Simulation summary

Experiment gives Si0.5Ge0.5 (diamond-type random alloy, Fd-3m) a highest zone-centre phonon of 490 cm⁻¹ (film, 300 K, Raman scattering). SiGe [R-3m] (+1% biaxial strain in the (0001) plane) was studied in PBE (remark: without LO-TO splitting), where its highest-frequency Γ mode without LO–TO splitting equals 455 cm⁻¹. Within PBE, PbRu6Ge [P-6m2] is found to have a cell volume per atom of 15.1 Å^3/atom.